NiLaB2 (space group Amm2) | PBEsol | transverse speed of sound in a polycrystal: 2.836 km/s | elastic Debye temperature: 383.6 K
Pd2Au3In3 (space group P-62m) | HSE06 | lowest optical phonon at the zone centre (negative if imaginary): 31.52 cm⁻¹
SnPt2Mg4Ge (space group P-6m2) | PBEsol | density of states within about 0.2 eV of the Fermi level: 0.212 states/eV per atom | shear modulus (Hill average): 45.21 GPa | Young's modulus (Hill average): 117.0 GPa | elastic constant C11: 183.1 GPa | elastic constant C12: 110.8 GPa | elastic constant C13: 28.55 GPa
In3LiAs2Te2 (space group P-4m2) | r²SCAN | density: 5.118 g/cm³ | mean distance to the nearest neighbour: 2.687 Å | lattice constant a: 4.392 Å | lattice constant c: 12.72 Å | mean distance from the Li site to its 4 nearest neighbours: 2.736 Å
aluminium monotelluride (AlTe) (space group C2/m) | rVV10 | volume: 32.0 Å³/atom
CuMoFr2I6 (space group Fm-3m), at a pressure of 1 GPa | PBEsol (remark: not the ground state; without LO-TO splitting) | highest zone-center phonon: 176 cm-1
AlCo2Fe2 (space group R-3m) | HSE06 | transverse speed of sound in a polycrystal: 3.861 km/s | elastic Debye temperature: 552.5 K
InScN2 (space group R3m) | PBEsol | electron effective mass: 0.20 m_e
AlCdSbTe (space group R3m) | r²SCAN | formation energy: -0.39 eV/atom
CuIr (space group P4mm) | HSE06 | formation energy: 0.16 eV/atom
CoC2N2S2 (space group C2/m), at a pressure of 2 GPa | LDA (remark: doubtful) | volume: 12.9 Å³/atom [measured: CoC2N2S2 (C2/m) at ambient pressure: volume = 16.72 Å³/atom (300 K, diffraction)]
WC-type ruthenium monoboride | optB88-vdW | lowest optical phonon at the zone centre (negative if imaginary): 514.1 cm⁻¹
ZnHg2CdS4 (space group Cm), -1% uniaxial deformation along [100] | Stillinger-Weber (force field) (remark: without LO-TO splitting) | highest zone-center phonon: 427 cm-1
NiCuSb2 (space group P-3m1), +2% biaxial strain in the (11-20) plane | r²SCAN (remark: without LO-TO splitting) | highest zone-center phonon: 205 cm-1
Ca4O4BrCl3 (space group Cm) | rVV10 | volume: 20.2 Å³/atom
InZnRh2 (space group P4/mmm), under biaxial strain of +1% in the (110) plane | LDA | calculated band gap: 0.00 eV